1. tetragonal Hf$_2$V$_2$C$_3$ (I4/mmm, No. 139): DFT (PBEsol) average volume per atom 11.9 Å^3/atom
2. PbZn3S2Se2 (Cmm2): DFT (PBEsol) mean clamped-ion dielectric constant 8.339, long-wavelength refractive index n$_∞$ averaged over polarisation directions 2.888
3. cubic TaRhAgCu (F$\bar{4}$3m, No. 216): r2SCAN meta-GGA DOS near E$_F$ (about ±0.2 eV) 0.890 states/eV per atom, mean Fermi speed 2.873 10⁵ m/s
4. trigonal Ru$_2$SiGe$_3$ (P3m1, No. 156): PBEsol+DMFT calculated energy gap 0.00 eV
5. orthorhombic PSF$_3$ (Pmn2$_1$, No. 31): rVV10 lowest optical-branch frequency at the BZ center (negative for an imaginary mode) 37.47 cm-1
6. rutile HfO$_2$, +1% (001) biaxial strain: PET-OMat-S (machine-learned potential) E$_{strain}$ 2.818 meV/atom, average in-plane stress (σ$_{xx}$ + σ$_{yy}$)/2 (tensile > 0) 3.503 GPa
7. tetragonal Pd$_2$PtAg (P4/mmm, No. 123): r2SCAN meta-GGA calculated energy gap 0.00 eV
8. tetragonal Mg$_2$LaZn$_2$ (I4/mmm, No. 139): SevenNet-l3i5 (machine-learned potential) lowest optical-branch frequency at the BZ center (negative for an imaginary mode) 63.66 cm-1
9. trigonal ScInAlN$_3$ (P3m1, No. 156): r2SCAN+rVV10 calculated energy gap 2.09 eV
10. monoclinic GeSi$_3$C$_6$ (Cm, No. 8), at p = 5 GPa: HSE06 hybrid DFT DOS near E$_F$ (about ±0.2 eV) 0.107 states/eV per atom
11. orthorhombic Fe$_5$Ga (Cmmm, No. 65): HSE06 hybrid DFT bulk modulus B$_0$ 130 GPa
12. orthorhombic Rb$_2$AgBi (Cmcm, No. 63): DFT (PBEsol) (remark: doubtful) static relative permittivity 13.1
13. cubic TiCuCoAl (F$\bar{4}$3m, No. 216): HSE06 hybrid DFT (remark: doubtful: a missing or small moment may come from starting with too little spin, or none) formation energy -0.26 eV per atom
14. CdZn3S4 (P-4m2): N12-SX calculated energy gap 3.04 eV; vs measured: Cd0.25Zn0.75S (alloy, P63mc): band gap 3.2 eV (film, optical absorption)
15. rhombohedral BaCN$_2$ (R$\bar{3}$m, No. 166), -0.5% (0001) biaxial strain: evGW0@r2SCAN calculated energy gap 4.66 eV
16. cubic HfIrAl (F$\bar{4}$3m, No. 216): DFT-LDA DOS near E$_F$ (about ±0.2 eV) 1.747 states/eV per atom, mean Fermi speed 1.947 10⁵ m/s
17. tetragonal LaCo$_2$In$_2$B (P4/mmm, No. 123): r2SCAN meta-GGA lowest optical-branch frequency at the BZ center (negative for an imaginary mode) 90.12 cm-1
18. CdGa2Te2Se2 (C2): r2SCAN meta-GGA formation energy -0.60 eV per atom
19. monoclinic TaTiGe$_2$Si$_2$ (C2, No. 5): DFT (PBEsol) calculated energy gap 0.00 eV
20. cubic ScAuPtZn (F$\bar{4}$3m, No. 216): DFT (PBEsol) average volume per atom 16.3 Å^3/atom
21. trigonal Mg$_4$STe$_3$ (P3m1, No. 156): MS1 calculated direct band gap 2.578 eV
22. rhombohedral FeCr$_2$SnO$_6$ (R3, No. 146): MACE-MPA-0 (machine-learned potential) lowest optical-branch frequency at the BZ center (negative for an imaginary mode) 129.2 cm-1
23. triclinic YLu$_3$S$_8$ (P1, No. 1): PBE0 calculated energy gap 3.48 eV
24. orthorhombic Cd$_3$Hg$_2$S$_4$Te (Imm2, No. 44), at p = 2 GPa: N12 lowest optical-branch frequency at the BZ center (negative for an imaginary mode) 22.67 cm-1
25. Li2TlAsCl6 (R-3): DFT (PBEsol) formation energy -1.25 eV per atom
26. Mg3PdZn2 (P4/mmm): PET-MAD-S 1.6 (machine-learned potential) average volume per atom 16.7 Å^3/atom
27. orthorhombic Cu$_2$ZnSiSe$_2$Te$_2$ (Fmm2, No. 42), -1% strain applied along the [001] axis: mTASK calculated direct band gap 1.035 eV
28. TiNi2Al3 (P4/mmm): MS2 average volume per atom 13.1 Å^3/atom
29. MgCu2-type BaPd$_2$: DFT-LDA DOS near E$_F$ (about ±0.2 eV) 0.241 states/eV per atom
30. SnSiO4 (Cmmm), +3% biaxial strain in the (010) plane, other dimensions held: OFR2 E$_{strain}$ 37.78 meV/atom, average in-plane stress (σ$_{xx}$ + σ$_{yy}$)/2 (tensile > 0) 18.92 GPa
31. Na2CaHfTe4 (P2/m), -2.4% biaxial strain in the (001) plane, other dimensions held: DFT (PBEsol) lowest optical-branch frequency at the BZ center (negative for an imaginary mode) 47.38 cm-1
32. D019 Fe3Sn (P63/mmc), +5.4% shear strain between [11-20] and [0001]: DFT-LDA total magnetic moment per atom 1.65 μB/atom; vs measured: Fe3Sn (P63/mmc): net moment 1.7 μB/atom (at 2 K, by SQUID magnetometry, on a single crystal)